actinium cobalt oxide (Ac3CoO6) (Cmc21) was studied in HSE, where its computed smallest direct gap equals 3.26 eV.
Within HSE, MgZn4S5 (P3m1) is found to have a computed smallest direct gap of 3.51 eV.
Within HSE, AgAsO2 (Pbca) is found to have a computed smallest direct gap of 3.35 eV, a computed Eg (with SOC) of 3.32 eV, a ρ of 4.70 g cm⁻³ and a decomposition energy ΔEd (compound minus competing phases) of 79 meV/atom.
KBS2 (R-3c) was studied in HSE, where its computed smallest direct gap equals 3.73 eV.
Within HSE, hexagonal Gd2O3 (P-3m1) is found to have a computed smallest direct gap of 5.85 eV and a computed Eg (with SOC) of 5.56 eV. In experiments on Gd2O3 (C2/m), the optical gap is 5.1 eV (roughly, at an unstated temperature, by electron energy-loss spectroscopy, on a thinned polycrystal). In experiments on Gd2O3 (Ia-3), the band gap is 5.5 eV.
Ag2MgGeO4 (I-4) was studied in HSE, where its computed smallest direct gap equals 2.19 eV.
GeAs4Se7 (P-3m1) was studied in HSE, where its computed smallest direct gap equals 0.74 eV.
Within r²SCAN, pyrite-type CdSe2 (Pa-3) is found to have a computed smallest direct gap of 1.22 eV.
AlTeI (Pnnm) was studied in HSE, where its computed smallest direct gap equals 3.06 eV and its computed Eg (with SOC) equals 2.90 eV.
Within r²SCAN+rVV10, sodium uranium chloride (NaUCl6) (R3) is found to have a computed smallest direct gap of 1.72 eV.
Within HSE, Sn6SiO8 (F-43m) is found to have a computed smallest direct gap of 2.44 eV and a computed Eg (with SOC) of 2.07 eV.
Within HSE, Al2AsP (P-4m2) is found to have a computed smallest direct gap of 2.12 eV, a computed Eg (with SOC) of 1.83 eV, a ρ of 3.06 g cm⁻³ and a decomposition energy ΔEd (compound minus competing phases) of 8 meV/atom.
Within HSE, ZrSn(BO3)2 (R-3) is found to have a computed smallest direct gap of 4.69 eV, a ρ of 4.46 g cm⁻³ and a decomposition energy ΔEd (compound minus competing phases) of 76 meV/atom.
yttrium manganese tungsten oxide (YMnW2O8) (P2/c) was studied in r²SCANh, where its computed smallest direct gap equals 0.61 eV, its ρ equals 7.41 g cm⁻³ and its decomposition energy ΔEd (compound minus competing phases) equals 52 meV/atom.
Within HSE, cubic CaTiO3 is found to have a computed smallest direct gap of 3.93 eV, a ρ of 3.98 g cm⁻³ and a decomposition energy ΔEd (compound minus competing phases) of 58 meV/atom. Measurements on CaTiO3 (Pnma) find a density of 4.1 g/cm³ (293 K). Measurements on CaTiO3 (orthorhombic perovskite, Pnma) find a smallest direct gap of 3.5 eV (Gamma-Gamma, approximate).
GdTiSbO6 (Pna21) was studied in HSE, where its computed smallest direct gap equals 4.59 eV, its ρ equals 6.57 g cm⁻³ and its decomposition energy ΔEd (compound minus competing phases) equals -13 meV/atom.
Within HSE, CsGaS2-mC16 is found to have a computed smallest direct gap of 4.44 eV and a computed Eg (with SOC) of 4.42 eV.
YSb3Se6 (P21/m) was studied in HSE, where its computed smallest direct gap equals 1.23 eV and its computed Eg (with SOC) equals 1.11 eV.
Within HSE06+D3, As2Se3 (Pnma) is found to have a computed smallest direct gap of 1.28 eV, a computed Eg (with SOC) of 1.16 eV, a ρ of 5.62 g cm⁻³ and a decomposition energy ΔEd (compound minus competing phases) of 23 meV/atom. In experiments on As2Se3 (amorphous), the optical gap is 1.76 eV (Tauc plot). In experiments on As2Se3 (amorphous, glass), the density is 4.64 g/cm³. In experiments on As2Se3 (phase not stated), the smallest direct gap is 2.0 eV (single crystal, 300 K, optical absorption).
calcium aluminum oxide (CaAl2O4) (P21/m) was studied in HSE, where its computed smallest direct gap equals 6.95 eV.
Within HSE, Ba2BN2Br (R-3m) is found to have a computed smallest direct gap of 4.06 eV and a computed Eg (with SOC) of 3.33 eV.
Within HSE, cadmium thorium molybdenum oxide (CdThMo3O12) (P63/m) is found to have a computed smallest direct gap of 5.26 eV.
Within HSE, indium gallium oxide (InGaO3) (Ibca) is found to have a computed smallest direct gap of 3.13 eV. Experiment gives InGaO3 (β-Ga2O3 type, C2/m) a band gap of 3.3 eV (approximate).
tantalum nickel selenide (Ta2Ni3Se8) (Pbam) was studied in HSE, where its computed smallest direct gap equals 1.01 eV and its computed Eg (with SOC) equals 0.76 eV.